Simulation summary

HSE06 run on S₃SbY (space group P2₁/c) finished: computed VBM–CBM gap = 1.89 eV
r2SCAN+rVV10 run on tetragonal CaO₃Ti (space group I4/mcm) finished: E_f = -3.49 eV atom⁻¹ [measured: CaO3Ti (Pnma): formation enthalpy = -1660.6 kJ/mol (298 K)]
r2SCAN run on Cu2ZnGeTeS3 (space group Cm) finished: ion-clamped dielectric constant (r²SCAN) = 9.70
DD-r2SCANH with spin-orbit coupling run on Ruddlesden-Popper O₄Sr₂Ti (space group I4/mmm) finished: computed VBM–CBM gap = 4.31 eV [measured: band gap = 3.33 eV (Ruddlesden-Popper n=1 layered perovskite, tetragonal, powder, UV-Vis diffuse reflectance)]
r2SCAN+U run on AsCa₈Cr₇F₄₀ (space group P1̄) (remark: the magnetic order is undecided) finished: maximum local magnetic moment = 2.38 Bohr magnetons, Js = 0.04 T, min(E_non-FM) − EFM = -1 meV per magnetic atom
r2SCAN run on MnRu₅Sc₆ (space group Immm) finished: shear modulus = 56 GPa, Young modulus = 148 GPa
r2SCAN run on BiCuGeY₂ (space group P6₃/mmc), (112̄8) slab finished: specific surface energy = 1.08 J/m^2
r2SCAN run on CaIn₂O₄ (space group Pnma) finished: K0 = 150 GPa